Calculated properties

Calculations on monoclinic IrRhSi2 (P21/m, monoclinic) (periodic 1/1 multilayer) with PET-OMat-S (machine-learned potential) yield an E_form of -0.76 eV per atom. In the lab, VFe (Pm-3m) shows a saturation moment per atom of 0.41 μB (saturation magnetisation). Calculations on CsCl-type VFe with DFT-r2SCAN (remark: doubtful) yield a net magnetization of 0.42 μB/atom. Calculations on Hf4Fe3Ir (P4/mmm) with PET-OMat-S (machine-learned potential) yield a volume per atom of 16.0 Å3/atom. Calculations on TiNbPt2Si2 (P21/c) (2 + 2 superlattice) with PBEsol+DMFT yield a largest local d moment surviving at long times in the paramagnet of 0.193 μB, a largest instantaneous d-shell moment m_inst of 1.746 μB and a quasiparticle mass enhancement of 1.158. Calculations on orthorhombic MgZrCo2Ni2 (Imm2, orthorhombic) (periodic 1/1 multilayer) with rVV10 yield a Debye temperature from elastic constants of 441.9 K. With DFT-r2SCAN, we obtain for cubic Ti3Ag (Pm-3n, cubic) an electronic density of states near the Fermi level (within about 0.4 eV) of 1.168 states/eV per atom. Calculations on monoclinic Cd2Mg4S2Te3Se (Cm, monoclinic) with DFT-PBEsol yield a calculated Eg of 0.98 eV. Measurements on ZnS (P63mc) find an electron mass of 0.28 m_e (experimental value quoted from Madelung's 1992 compilation). With DFT-PBEsol, we obtain for wurtzite ZnS (P63mc) an electron band mass of 0.17 m₀.